We ran r²SCAN on Heusler Fe2MnSi and found that its volume per atom is 10.8 Å^3/atom. Measurements on Fe2MnSi (Fm-3m) find a volume of 10.92 Å³/atom (diffraction). We ran r²SCAN on alpha-BIBO and found that its E_form is -2.29 eV per atom. We ran HSE06+D3 on cubic rubidium calcium trifluoride (RbCaF3) (Pm-3m) and found that its G (polycrystalline average) is 30.1 GPa, its isotropic Young's modulus is 76.5 GPa, its Poisson coefficient ν in the isotropic approximation is 0.270, its elastic stiffness constant C11 is 123 GPa, its elastic stiffness constant C12 is 21.8 GPa and its elastic stiffness constant C13 is 21.8 GPa. In experiments on it, the shear modulus is 27.28 GPa (cubic perovskite, 298 K, Hill average of measured single-crystal elastic constants, ultrasonic pulse) and the Poisson's ratio is 0.27 (cubic perovskite, 298 K, Hill average of measured single-crystal elastic constants, ultrasonic pulse). We ran r²SCAN+rVV10 on hcp hafnium metal (P63/mmc) and found that its volume per atom is 22.1 Å^3/atom. As measured, it has a volume of 22.38 Å³/atom (diffraction). When gaspéite (nickelous carbonate) is calculated with AM05 (remark: in its own antiferromagnetic order), the magnetization M is 0.00 μB/atom. We ran HSE06 on monoclinic KEuGeS4 (P21) and found that its E_form is -1.20 eV per atom. We ran BLYP on ferroelectric tin hexathiohypodiphosphate (remark: it relaxed far from the starting structure) and found that its volume per atom is 51.7 Å^3/atom. In experiments on Sn2P2S6 (Pc), the volume is 22.86 Å³/atom (diffraction). We ran r²SCAN on orthorhombic barium thulium zinc oxide (BaTm2ZnO5) (Pnma) and found that its length of lattice vector a is 12.168 Å, its b is 5.640 Å and its lattice parameter c is 6.968 Å. As measured, BaTm2ZnO5 (Pnma) has a = 12.258, b = 5.684, c = 7.01 Å (diffraction, on the paper's own axes). When β-lithium metagallate is calculated with PBE0, the volume per atom is 10.8 Å^3/atom. Experiment gives it a volume of 10.75 Å³/atom (diffraction). We ran BEEF-vdW on triclinic Na2Be4(B2O5)(BO3)2 (P1) and found that its length of lattice vector a is 8.934 Å, its b is 12.928 Å, its lattice parameter c is 15.406 Å, its α is 89.99 degrees, its beta is 89.98 degrees and its interaxial angle gamma is 69.71 degrees. We ran B3LYP on Magnéli phase tetratitanium heptaoxide and found that its length of lattice vector a is 5.641 Å, its b is 7.037 Å, its lattice parameter c is 7.136 Å, its α is 64.32 degrees, its beta is 71.48 degrees and its interaxial angle gamma is 75.49 degrees. In the lab, Ti4O7 (P-1) shows a = 5.593 Å (X-ray diffraction, on the paper's own axes). We ran HSEsol on LuCo3B2 (P6/mmm) and found that its length of lattice vector a is 4.961 Å and its lattice parameter c is 2.889 Å. Experimentally, it has a = 4.959, c = 3.035 Å (diffraction). We ran r²SCAN on monoclinic KSb5S8 (Pc) and found that its calculated direct band gap is 1.90 eV. Measurements on KSb5S8 (Pc) find an optical gap of 1.82 eV (crystalline). When orthorhombic BeSiN2 (Pna21) is calculated with MS2, the E_form is -1.29 eV per atom. When NaCeP2Se6 (P21/c) is calculated with r²SCAN+rVV10, the volume per atom is 25.2 Å^3/atom. In the lab, it shows a volume of 25.52 Å³/atom (293 K, diffraction). When monazite neodymium(III) phosphate is calculated with PBE+D3, the E_form is -3.04 eV per atom. Experimentally, it has a formation enthalpy of -1965 kJ/mol (monazite, powder, 298.15 K, high temperature drop solution calorimetry).